formula & symmetry & case & method & remark & result & observed \\
\hline
hexagonal Ag2PbSnO4 & P-6m2, hexagonal & - & SCAN & - & calculated VBM–CBM gap 0.37 eV & - \\
Ti7W6O30 & P3 & - & DFT (PBEsol) & - & formation energy -2.59 eV per atom & - \\
cubic VRe2 & Fd-3m, cubic & cell parameters taken from VMn2 & MACE-MPA-0 (machine-learned potential) & - & speed of sound (longitudinal, polycrystalline) 7.700 km s⁻¹; polycrystalline transverse sound velocity 3.069 km s⁻¹; Debye temperature Θ_D from the average sound velocity 455.3 K & - \\
CuInBr4 & I-4 & - & PET-MAD-S 1.6 (machine-learned potential) & - & G_VRH 5.88 GPa; modulus of elasticity (Hill average) 14.78 GPa; elastic modulus C11 13.53 GPa; elastic modulus C12 5.14 GPa; elastic modulus C13 10.61 GPa; elastic modulus C33 20.46 GPa & - \\
hexagonal Zr6SnBi2 & P-62m, hexagonal & - & PET-OMat-S (machine-learned potential) & - & formation energy -0.34 eV per atom & - \\
triclinic Li2HAsS4 & P1, triclinic & - & MACE-MPA-0 (machine-learned potential) & - & formation energy -0.54 eV per atom & - \\
LiNbO3-type TiNiO3 & - & - & MACE-MPA-0 (machine-learned potential) & not the ground state & elastic modulus C44 52.12 GPa; ν_VRH 0.333; speed of sound (longitudinal, polycrystalline) 7.266 km s⁻¹; polycrystalline transverse sound velocity 3.638 km s⁻¹; Debye temperature Θ_D from the average sound velocity 555.3 K & - \\
rhombohedral Sn8Si7C & R3m, rhombohedral & - & PET-OMat-S (machine-learned potential) & - & formation energy 0.32 eV per atom & - \\
monoclinic Ni3Ag2In & C2, monoclinic & under an applied pressure of 5 GPa & PBEsol+DMFT & - & maximum dynamically screened moment of a d shell in the paramagnetic state 0.230 μ_B; largest equal-time local magnetic moment of any d shell 0.987 μ_B; mass enhancement factor 1.849 & - \\
B1 yttrium nitride & - & - & MS2 & - & atomic volume 14.5 Å³ per atom & volume 14.65 Å³/atom (diffraction) \\
tetragonal Mn2CuSnS4 & I-42m, tetragonal & - & r2SCAN meta-GGA & doubtful: it includes the strain energy of another functional's geometry & formation energy -0.68 eV per atom & - \\
tetragonal BaPbSe3 & I4/mcm, tetragonal & - & r2SCAN meta-GGA & - & DOS within ~0.2 eV of E_F 0.080 states/eV per atom & - \\
rhombohedral Mg4RhCu2Ag & R-3m, rhombohedral & - & r2SCAN meta-GGA & - & atomic volume 15.7 Å³ per atom & - \\
rhombohedral Bi3AlO6 & R3, rhombohedral & under an applied pressure of 9 GPa & mBJ & doubtful & directional harmonic mean hole mass ⟨1/m_h*⟩⁻¹ 1.311 m₀ & - \\
cubic CdSb2 & Pa-3, cubic & - & MS-B86bl & - & formation energy 0.16 eV per atom & - \\
Ag2AuCu5 & Amm2 & - & PET-OMat-S (machine-learned potential) & without LO-TO splitting & highest-frequency Γ mode without LO–TO splitting 206 cm⁻¹ & - \\
triclinic C4Cl4S3 & P-1, triclinic & (001) biaxial strain, ε = +1.5% & MACE-MPA-0+D3(BJ) (machine-learned potential) & doubtful: it relaxed to a cell whose proportions differ from the given one's by over 8% & energy relative to the unstrained structure 0.374 meV atom⁻¹; average in-plane stress (tensile positive) 0.169 GPa & - \\
Ta2Zn3Al3 & Pmmm & - & DFT (PBEsol) & - & DOS within ~0.2 eV of E_F 0.330 states/eV per atom & - \\
BeZnTe2 & P-4m2 & +1.5% biaxial strain in the (001) plane & PET-OMat-S+D3(BJ) (machine-learned potential) & - & energy relative to the unstrained structure 2.672 meV atom⁻¹; average in-plane stress (tensile positive) 1.114 GPa & - \\
triclinic C12H12N2Te2 & P-1, triclinic & +3% axial strain along [001] at fixed cross-section & EV93 & - & calculated VBM–CBM gap 1.63 eV & - \\
tetragonal Ru4Co5 & I4/mmm, tetragonal & - & r2SCAN meta-GGA & - & calculated VBM–CBM gap 0.00 eV & - \\
tetragonal Ce2CuRuSi2 & P-4m2, tetragonal & (001) biaxial strain, ε = +0.75% & DFT (PBEsol) & - & net magnetic moment μ 0.20 μB/atom & - \\
tetragonal ordered Cd0.25Zn0.75Te & I-42m, tetragonal & - & PET-OMAD-S+D3(BJ) (machine-learned potential) & - & B_0 51 GPa & - \\
rhombohedral CsAuF6 (cesium hexafluoroaurate) & R-3, rhombohedral & - & HSE06 hybrid DFT & - & formation energy -1.55 eV per atom & - \\